Task: estimate the MACE-MPA-0 (machine-learned potential) result for Sn5STe4 (space group #166) (remark: without LO-TO splitting).
Answer: highest zone-center phonon 178 cm-1

Task: estimate the r2SCAN result for Nb4Mn (space group I4/m).
Answer: density of states within about 0.2 eV of the Fermi level 0.868 states/eV per atom

Q: What does PBEsol+DMFT give for C5H10N2NiO8 (space group #2) (at p = 4 GPa)?
A: The largest lasting moment of a d shell in the paramagnet is 1.849 μB and the largest instantaneous moment of a d shell is 1.891 μB.

Q: What does PBEsol give for MgY2 (space group I4/mmm)?
A: The density of states within about 0.2 eV of the Fermi level is 1.446 states/eV per atom and the mean Fermi velocity is 1.941 10⁵ m/s.

Task: estimate the EAM (force field) result for Al2CuNiCo (space group #156) (at p = 3 GPa).
Answer: volume 14.5 Å³/atom

Q: What does HSE06 give for La2MgO4 (space group #64)?
A: The volume is 13.7 Å³/atom.

Task: estimate the LDA result for Cr (space group Im-3m) (+1% biaxial strain in the (001) plane, other dimensions held).
Answer: density of states within about 0.2 eV of the Fermi level 0.692 states/eV per atom, mean Fermi velocity 5.392 10⁵ m/s, energy relative to the unstrained cell 4.856 meV/atom and mean in-plane stress, positive in tension 6.911 GPa

Q: What does HSE06 give for Al5P2Bi3 (space group #44)?
A: The calculated smallest direct gap is 0.523 eV.

Task: estimate the PBEsol result for CrSi2 (chromium disilicide) (space group #123) (remark: not the ground state).
Answer: volume 13.3 Å³/atom
When CrSi2 (P6422) is measured, the volume is 12.02 Å³/atom (diffraction).

Q: What does r2SCAN give for GaCdCo2Ir2Ti2 (space group #115) (with the lattice vectors of Ti2Ir2Co2ZnGa)?
A: The elastic constant C13 is 226.4 GPa, the elastic constant C33 is 288.3 GPa, the elastic constant C44 is 130.7 GPa, the largest spin moment on one atom is 1.115 μB, the Poisson's ratio (Hill average) is 0.363 and the longitudinal speed of sound in a polycrystal is 5.335 km/s.

Task: estimate the LDA result for InCs2Br5 (space group #123) (with the lattice vectors of Cs2InCl5) (remark: doubtful).
Answer: hole mass (harmonic mean over directions) 0.763 m_e

Task: estimate the PBEsol+SOC result for C14H16Cu2N8S4 (space group #2) (at p = 2 GPa).
Answer: largest spin moment on one atom 0.417 μB and largest orbital moment on one atom, in size 0.022 μB

Task: estimate the r2SCAN result for MnGe (manganese monogermanide) (space group #198) (uniaxially strained by -3% along [001]).
Answer: magnetic moment 1.09 μB/atom
Measurements on unstrained MnGe (B20, P213) find a saturation moment per atom of 0.95 μB (in a saturating field, 5 K, approximate; field-induced technical saturation above about 13 T, helimagnet, magnetization curves).

Task: estimate the PET-OMat-S (machine-learned potential) result for Ti3Zr2Ge4 (space group #14) (biaxially strained by +0.8% in the (001) plane).
Answer: energy relative to the unstrained cell 1.873 meV/atom and mean in-plane stress, positive in tension 2.149 GPa

Task: estimate the PBEsol result for NaGaO2 (sodium gallate) (space group #194).
Answer: lowest optical phonon at the zone centre (negative if imaginary) -147.5 cm⁻¹

Task: estimate the HSE06 result for ZnMgPb2S4 (space group #6).
Answer: formation energy -0.83 eV/atom

Task: estimate the PBEsol result for AlGa5N3As3 (space group #156) (biaxially strained by -2.4% in the (0001) plane).
Answer: volume 15.9 Å³/atom

Q: What does r2SCAN give for Au2SrB2 (space group #70) (with the lattice vectors of SrIr2B2)?
A: The density of states within about 0.2 eV of the Fermi level is 0.330 states/eV per atom.

Task: estimate the PBEsol+DMFT result for PdCo (space group #156).
Answer: calculated band gap 0.00 eV
As measured, Pd0.5Co0.5 (alloy) has a band gap of 0 eV (metallic, no gap).

Q: What does HLE17 give for SiCl3 (space group #148) (remark: doubtful)?
A: The hole mass (harmonic mean over directions) is 3.030 m_e.

Task: estimate the HSE06 result for AuTePSe (space group #160).
Answer: calculated smallest direct gap 0.293 eV

Q: What does BEEF-vdW give for SnPAs2 (space group R3m)?
A: The volume is 24.7 Å³/atom.

Task: estimate the PBEsol result for Al2CuAg2 (space group #139).
Answer: density of states within about 0.2 eV of the Fermi level 0.282 states/eV per atom

Task: estimate the r²SCAN+rVV10 result for Mo3ReSe4Te4 (space group Pm) (-0.5% uniaxial strain along [010]).
Answer: lattice constant a 5.981 Å, lattice constant b 3.366 Å, lattice constant c 13.70 Å, density 7.830 g/cm³, mean distance to the nearest neighbour 2.590 Å and shortest distance from Te to its first shell of neighbours 2.704 Å

Task: estimate the PET-MAD-S 1.6 (machine-learned potential) result for Ru3NbTa (space group #65).
Answer: transverse speed of sound in a polycrystal 2.592 km/s and elastic Debye temperature 345.3 K

Q: What does PBE0 give for Hg2Cd2SeTe3 (space group P3m1)?
A: The volume is 33.7 Å³/atom.

Q: What does r2SCAN give for ZnHgMg2S4 (space group #8) (biaxially strained by +3% in the (010) plane)?
A: The calculated smallest direct gap is 1.494 eV.

Task: estimate the PBEsol result for NbY6Se12 (space group #148).
Answer: density of states within about 0.4 eV of the Fermi level 0.457 states/eV per atom

Task: estimate the r2SCAN result for Al5Ni4Ru (space group #123) (uniaxially strained by +0.75% along [001]).
Answer: volume 12.1 Å³/atom

Task: estimate the r2SCAN result for RhIrMn3S8 (space group #8) (at p = 4 GPa).
Answer: magnetic moment 0.85 μB/atom

Q: What does evGW0@PBEsol give for LaSeO (space group #64)?
A: The calculated band gap is 1.71 eV.

Task: estimate the HSE06 result for TiNiSn (titanium nickel tin) (space group #216) (with the lattice vectors of ZrNiSn).
Answer: calculated smallest direct gap 1.416 eV and largest spin moment on one atom 0.000 μB